{"formula": "rhombohedral Ag3RhSr4", "sg": "R-3m, no. 166", "xc": "HISS", "elastic constant C33 [GPa]": 55.95, "elastic constant C44 [GPa]": 17.38, "Poisson's ratio νH in the Hill approximation": 0.298, "polycrystalline P-wave velocity [km/s]": 3.035, "shear sound speed (polycrystalline) [km/s]": 1.627, "Debye temperature (elastic) [K]": 176.1}
{"formula": "HfZr2Mg3", "sg": "I4/mmm", "case": "-3% biaxial strain in the (110) plane", "xc": "r²SCAN", "relative change in the (110) interplanar spacing [%]": 5.058}
{"formula": "CaTi2O4", "sg": "Cmcm", "xc": "PET-MAD-S 1.6 (machine-learned potential)", "atomic volume [Å³ per atom]": 10.7, "lab value": "volume = 10.87 Å³/atom (diffraction)"}
{"formula": "tetragonal Cd2ZnV", "sg": "P4/mmm, no. 123", "xc": "PBEsol+DMFT", "maximum dynamically screened moment of a d shell in the paramagnetic state [μB]": 3.430, "largest instantaneous d-shell magnetic moment [μB]": 3.687}
{"formula": "tetragonal Zn4ScAs2", "sg": "P42/mnm, no. 136", "xc": "HSE06", "N(E) within ~0.4 eV of EF [states/eV per atom]": 0.380}
{"formula": "V6Ga2C", "sg": "P4/mmm", "xc": "r²SCAN", "compression modulus [GPa]": 197}
{"formula": "orthorhombic W3BC3", "sg": "Imm2, no. 44", "xc": "r²SCAN", "mass density [g cm⁻³]": 14.06, "average distance from each atom to its closest neighbor [Å]": 1.874, "a-axis lattice constant [Å]": 2.659, "b lattice parameter [Å]": 4.200, "unit-cell edge length c [Å]": 12.65, "mean first-shell distance ⟨R⟩ for the W site [Å]": 2.646}
{"formula": "RuAl2", "sg": "Fddd", "case": "+2% biaxial strain in the (001) plane", "xc": "HSE06", "atomic volume [Å³ per atom]": 14.0}
{"formula": "cubic Pt3Nb", "sg": "Pm-3m, no. 221", "case": "cell parameters taken from NbIr3", "xc": "PBEsol+DMFT", "maximum dynamically screened moment of a d shell in the paramagnetic state [μB]": 0.333, "largest instantaneous d-shell magnetic moment [μB]": 1.732, "quasiparticle mass renormalization": 1.155}
{"formula": "Hf2VS2Se4", "sg": "Cm", "case": "+1% biaxial strain in the (001) plane", "xc": "rev-vdW-DF2", "N(E) within ~0.2 eV of EF [states/eV per atom]": 0.516, "spin polarization near the Fermi level [%]": 82.23, "maximum local spin moment [μB]": 1.202, "E(ε) − E(0) [meV/atom]": 1.670, "average of the two in-plane principal stresses (tension taken as positive) [GPa]": 1.168}
{"formula": "orthorhombic C6H2Cl2N2O", "sg": "P212121, no. 19", "xc": "rVV10", "remark": "without LO-TO splitting", "highest phonon wavenumber at q = 0 (without LO–TO splitting) [cm⁻¹]": 3137}
{"formula": "SnPo", "sg": "F-43m", "xc": "r²SCAN+SOC", "N(E) within ~0.2 eV of EF [states/eV per atom]": 0.346, "average vF [10⁵ m/s]": 5.134}
{"formula": "Nb3WTe2S2Se4", "sg": "Pm", "xc": "rev-vdW-DF2", "atomic volume [Å³ per atom]": 22.2}
{"formula": "tetragonal TaSrO3", "sg": "I4/mcm, no. 140", "xc": "AM05", "computed bandgap energy [eV]": 0.00}
{"formula": "Sr3SiO", "sg": "Pnma", "case": "+4.5% shear strain between [010] and [001]", "xc": "HSE06", "computed minimum direct energy gap [eV]": 0.837, "lab value": "Sr3SiO (Pnma): optical gap = 0.84 eV (from a Tauc plot for a direct gap, at room temperature, by diffuse reflectance, on a pressed powder)"}
{"formula": "cubic Ni7Re", "sg": "Fm-3m, no. 225", "xc": "HSE06", "remark": "doubtful: the cells may be in different spin or electronic states, so their differences needn't come from the stated change", "N(E) within ~0.2 eV of EF [states/eV per atom]": 0.216, "spin polarization near the Fermi level [%]": 80.48, "maximum local spin moment [μB]": 1.390}
{"formula": "A15 V3Ge", "sg": "Pm-3n, no. 223", "case": "applied [001]–[110] shear of +2.25%", "xc": "PBEsol", "N(E) within ~0.2 eV of EF [states/eV per atom]": 1.514, "E(ε) − E(0) [meV/atom]": 0.413, "shear stress τ [GPa]": 0.943}
{"formula": "monoclinic SnGeO4", "sg": "P21/c, no. 14", "xc": "PBEsol", "harmonic mean of the directional hole effective masses [m₀]": 1.438}
{"formula": "CV2", "sg": "P-3m1", "xc": "r²SCAN+SOC", "N(E) within ~0.2 eV of EF [states/eV per atom]": 0.417}
{"formula": "KCuMnCl6", "sg": "P312", "xc": "r²SCAN", "maximum local spin moment [μB]": 3.948}
{"formula": "rhombohedral PtBa3O4", "sg": "R-3c, no. 167", "xc": "PBEsol", "N(E) within ~0.4 eV of EF [states/eV per atom]": 0.671}
{"formula": "orthorhombic Co3Fe3Mn", "sg": "Fmm2, no. 42", "case": "+2.4% axial strain along [010] at fixed cross-section", "xc": "MACE-MPA-0 (machine-learned potential)", "E(ε) − E(0) [meV/atom]": 6.036, "σ_uniaxial (tensile > 0) [GPa]": 6.922}
{"formula": "monoclinic La8P4Se2S", "sg": "C2/m, no. 12", "xc": "HSE12+SOC", "computed bandgap energy [eV]": 0.00}
{"formula": "monoclinic Pb5SnSe3TeS2", "sg": "Cm, no. 8", "xc": "PBEsol", "atomic volume [Å³ per atom]": 27.9}